At the PBEsol level, Al5P4As (I-4) (-1.2% uniaxial deformation along [001]) shows a volume of 20.9 Å³ per atom. According to revPBE, SnSe (P63/mmc) has a volume of 29.1 Å³ per atom. As measured, SnSe (Fm-3m) has a volume of 27.27 Å³/atom (diffraction).